Calculated properties

Calculations on a (100)-oriented film of ordered Ga0.8Al0.2P (roughly 9 Å in thickness, a {310} face of the cubic parent, outermost gallium substituted with boron) with PBE0@PBE yield an electron affinity of 4.06 eV.
With PBE, we obtain for Sn-site Sb (Sb_Sn) in Heusler VFe2Sn (25% Sb substitution) (remark: not the ground state) a density of states within about 0.4 eV of the Fermi level of 1.061 states/eV per atom, a spin polarisation near the Fermi level of 39.73 %, a net spin moment of the cell of 4.57 μB and a largest spin moment on one atom of 0.787 μB.
With PBEsol, we obtain for the (11-20) facet of anti-CdI2-type Ag2O (4.6 Å thin film) a surface energy of 1.07 J/m².
Calculations on the (110) surface of zinc-blende AlAs [F-43m] (6.1 Å film) with PBEsol+D3 yield a calculated smallest direct gap of 0.509 eV. When bulk AlAs (zincblende, F-43m) is measured, the smallest direct gap is 2.95 eV (300 K).
Calculations on GeSc2Sb2Te7 [P3m1] with vdW-DF-cx yield a calculated widest gap near the Fermi level of 0.469 eV and a calculated gap between filled and empty levels of 0.469 eV.
Calculations on the (0001) facet of C40 NbSi2 (11.0 Å thin film) with vdW-DF-C09 yield a density of states within about 0.2 eV of the Fermi level of 0.766 states/eV per atom.
Calculations on a neutral O monovacancy (V_O) (site 4 of 8) in ordered Mg0.25Zn0.75O [Cm] (32-atom host supercell, chemical potentials taken from the elemental phases) with PBE yield a formation energy of 4.23 eV.
With HSE03, we obtain for the (1 0 0) facet of ordered Hf0.5Ti0.5O2 [I-4m2] (5.8 Å thin film) an electron affinity of 3.67 eV.
Calculations on the (11-20) facet of ordered Sn0.25Si0.75 [R3m] (4.1 Å film with H-terminated surfaces) with r2SCAN yield an electron affinity of 2.98 eV.
With PBEsol, we obtain for Se substituting for I in CaH12O6I2 [P321] (1 in 4) a lattice constant a of 8.348 Å, a lattice constant c of 3.930 Å, a mean distance from the doped site to its 6 nearest neighbours of 2.404 Å and a change in volume per atom of -3.236 %.
Calculations on YScInN3 [P3m1] with PET-OMAD-S+D3(BJ) (machine-learned potential) yield a shear modulus (Hill average) of 106.6 GPa, a Young's modulus (Hill average) of 268.7 GPa, an elastic constant C11 of 352.9 GPa, an elastic constant C12 of 114.7 GPa, an elastic constant C13 of 102.7 GPa and an elastic constant C33 of 334.3 GPa.
With PBEsol, we obtain for the (1 1 0) facet of zinc-blende ZnTe (19.3 Å thin film) an ionization energy of 5.12 eV. In the lab, it shows an ionisation energy of 5.76 eV ((110) face).